DFT results

MACE-MPA-0 (machine-learned potential) gives In2BiSbS6 (space group Pmn21) (+0.75% biaxial strain in the (100) plane) a mean atomic volume of 26 Å3/atom.

hybrid DFT (HSE06) predicts that ordered W$_{0.8}$Mo$_{0.2}$ (space group Fmmm) (+1.6% uniaxial strain parallel to [010]) has an electronic density of states near the Fermi level (within about 0.2 eV) of 0.349 states/eV per atom, an E$_{strain}$ of 4.438 meV per atom and a tension-positive uniaxial stress of 5.682 GPa.

CAM-B3LYP gives wurtzite BP (+0.8% uniaxial strain parallel to [11$\bar{2}$0]) a calculated lowest direct band-gap energy E$_{dir}$ of 6.553 eV, an E$_{strain}$ of 0.900 meV per atom and a tension-positive uniaxial stress of 3.423 GPa. Experimentally, BP (F-43m) has a smallest direct gap of 4.25 eV (film, photo- and electroreflectance).

HISS gives Ti$_{4}$IrPt (space group P4/mmm) a mean atomic volume of 15 Å3/atom.

BEEF-vdW gives ordered In$_{0.5}$Al$_{0.5}$Bi (space group Pmmn) (in the unit cell of InAlSb$_{2}$) an electronic density of states near the Fermi level (within about 0.2 eV) of 0.433 states/eV per atom.

rVV10 predicts that TaWCSe$_{2}$ (space group P3m1) has a bulk modulus of 71 GPa.

hybrid DFT (HSE06) gives RuPtO$_{4}$ (space group Cmmm) (-1.2% (001) biaxial strain) an E$_{strain}$ of 4.504 meV per atom and a mean in-plane stress σ$_{∥}$ (positive = tensile) of -5.835 GPa.

hybrid DFT (HSE06) gives Sc$_{3}$Mo (space group Immm) a calculated band gap E$_{g}$ of 0.0 eV.

mBEEF predicts that ordered Rb$_{1.25}$K$_{0.75}$S (space group Pm) has a m$_{h}$* (harmonic average over directions) of 2.252 m_0.

DFT (r2SCAN) predicts that Rb2SeSO5 (space group P1, No. 1) has a frequency of the lowest Γ-point optical mode (negative values denote imaginary frequencies) of 48.65 1/cm.

DFT (r2SCAN) predicts that Ba$_{2}$CuZn (space group R3m) (at 4.5 GPa) has an electronic density of states near the Fermi level (within about 0.2 eV) of 0.775 states/eV per atom and a mean carrier speed at the Fermi energy of 3.701 10⁵ m/s.

LAK predicts that VCuN (space group P4/nmm) (at 12 GPa) has an electronic density of states near the Fermi level (within about 0.2 eV) of 0.497 states/eV per atom.